DFT results

compound	symmetry	system	lab value	method	remark	result
Mg2Zn3S3Te2	R3m	(11-20) surface, 6.1 Å film	-	MS1	doubtful: it includes the strain energy of another functional's geometry	surface energy per unit area 0.39 J/m²
stannite Cu2HgGeS4	I-42m	Ca substituting for Hg, 1 in 4	undoped Cu2HgGeS4 (high-temperature orthorhombic, Pmn21): band gap 1.6 eV	HSEsol	-	calculated largest gap near E$_F$ 1.107 eV; calculated gap between the highest occupied and lowest unoccupied levels 1.107 eV
Cu2ZnI4	I-42m	-	Cu2ZnI4 (I-42m): band gap 3.1 eV (film, optical absorption)	PBEsol	-	calculated largest gap near E$_F$ 1.661 eV; calculated gap between the highest occupied and lowest unoccupied levels 1.661 eV
Sc$_3$AuO$_6$	P$\bar{1}$	neutral oxygen vacancy (next to 4 Sc), 30-atom cell, from the pure elements	-	r2SCAN	-	E$_{form}$ 3.12 eV
Mg$_3$ZrPt$_2$	Pmc2$_1$	neutral magnesium vacancy (next to 8 Mg, 5 Pt and 2 Zr), 24-atom cell	-	LDA	-	D(E) averaged from about 0.4 eV below to about 0.4 eV above E$_F$ 0.546 states/eV per atom
RbLiRuF$_6$(11$\bar{2}$0)	P312	5.3 Å film	-	HSE06	doubtful: the run may have ended in a false, metastable or unconverged electronic or spin state	total magnetic moment per atom 0.22 μB per atom
TaRu(100)	Cmmm	12.2 Å film	-	PBEsol	-	D(E) averaged from about 0.2 eV below to about 0.2 eV above E$_F$ 0.920 states/eV per atom
Zr$_6$AlAs$_2$(10$\bar{1}$0)	P$\bar{6}$2m	19.0 Å film	-	r²SCAN+D3(BJ)	-	work function Φ 3.50 eV
MgLaPd	P-62m	neutral La-on-Mg antisite, 27-atom cell, from the pure elements	-	TM	doubtful: it includes the strain energy of another functional's geometry	E$_{form}$ 0.53 eV
NiSe	P-3m1	sheet, 4 layers	-	BEEF-vdW	-	D(E) averaged from about 0.2 eV below to about 0.2 eV above E$_F$ 0.970 states/eV per atom
LaSbO$_4$	C2/c	nitrogen at the oxygen position (4-fold site), 1 in 16	-	WC	-	M$_{tot}$ per cell 1 μ_B; max. atomic spin moment m$_s$ 0.620 μ_B
CaPt$_7$Sb$_2$P$_2$	I4/mmm	neutral antisite antimony on the platinum sublattice (6-fold site), 24-atom cell	-	BLYP	doubtful: the average over energy may be far from the value at the Fermi level itself, and can even change the other way	D(E) averaged from about 0.4 eV below to about 0.4 eV above E$_F$ 0.361 states/eV per atom
Ba$_3$AlN$_3$	P6$_3$/m	-	-	HSE06	-	calculated largest gap near E$_F$ 1.134 eV; calculated gap between the highest occupied and lowest unoccupied levels 1.134 eV
Ag$_2$PdO$_2$(110)	C2/m	5.6 Å film	-	r2SCAN	-	ionization potential (IP) 5.70 eV
CdCN$_2$	C2/m	-	-	PBEsol	-	calculated electronic band gap 2.27 eV
RhAl3	P63/mmc	(0001) surface, 3.9 Å film	-	HSE06	-	work function Φ 3.13 eV
Pt$_3$Pd$_2$Ga(010)	C2/m	12.5 Å film	-	HISS	-	work function Φ 5.09 eV
ordered Ga$_{0.2}$Al$_{0.8}$N	I$\bar{4}$	-	-	PBEsol+D3(BJ)	doubtful: it includes the strain energy of another functional's geometry	ΔE$_f$ -1.30 eV atom⁻¹
V2Ru2Ga	Cmcm	-	-	LDA	-	D(E) averaged from about 0.2 eV below to about 0.2 eV above E$_F$ 0.495 states/eV per atom
HfTiNbN$_3$	P3m1	-	-	SevenNet-0 (machine-learned potential)	-	VRH shear modulus G 87.04 GPa; E$_{VRH}$ 236.7 GPa; elastic stiffness constant C$_{11}$ 390.6 GPa; elastic stiffness constant C$_{12}$ 211.1 GPa; elastic stiffness constant C$_{13}$ 244.4 GPa; elastic stiffness constant C$_{33}$ 348.3 GPa
Ga$_2$Al$_5$N$_7$	Imm2	carbon at the nitrogen position (site 2 of 4), 2.86% C	-	PBEsol	-	M$_{tot}$ per cell 1 μ_B; max. atomic spin moment m$_s$ 0.378 μ_B
Ta5Ru6Pt	C2/m	neutral Ta vacancy (site 2 of 3), 24-atom cell, from the pure elements	-	PBEsol	doubtful: it relaxed to a cell whose proportions differ from the given one's by over 8%	E$_{form}$ 3.34 eV
SnTe$_3$(100)	P4/nmm	11.0 Å film	-	HSE06	doubtful: it includes the strain energy of another functional's geometry	surface energy per unit area 0.21 J/m²
SnAl$_2$O$_4$	Ama2	neutral interstitial copper atom, 42-atom cell	-	r²SCAN+D3(BJ)	-	calculated largest gap near E$_F$ 1.912 eV; calculated gap between the highest occupied and lowest unoccupied levels 0.453 eV
CaPt$_2$AlSi(100)	P4/nmm	8.3 Å film	-	r²SCAN+SOC	doubtful: it includes the strain energy of another functional's geometry	surface energy per unit area 1.20 J/m²
BiTaO$_4$	Pnc2	neutral oxygen vacancy (3-fold site), 24-atom cell	undoped BiTaO4 (phase not stated): band gap 2.6 eV	HSE06	doubtful	calculated largest gap near E$_F$ 2.115 eV
SrCaSi(110)	F$\bar{4}$3m	10.4 Å film	-	HSE06	-	calculated direct band gap 0.960 eV
Hg3Zn3Se3STe2	Cm	-	-	vdW-DF-C09	doubtful: it includes the strain energy of another functional's geometry	ΔE$_f$ -0.33 eV atom⁻¹
MnP-type RhGe(001)	-	9.7 Å film	-	PBEsol	-	work function Φ 4.62 eV
ZrF$_4$(001)	P2$_1$/c	15.3 Å film	-	WC	doubtful: it includes the strain energy of another functional's geometry	surface energy per unit area 0.62 J/m²
HfNbAg	P4/nmm	-	-	HSE06	-	calculated electronic band gap 0.00 eV
Ca$_2$PdZn$_4$Si$_3$	P$\bar{4}$m2	silver at the zinc position (site 1 of 3), 1 in 12	-	r2SCAN	-	lattice constant a 4.094 Å; unit cell dimension c 10.66 Å; average distance from the impurity site to the 4 nearest atoms 2.566 Å; lattice volume change on a per-atom basis 0.760 %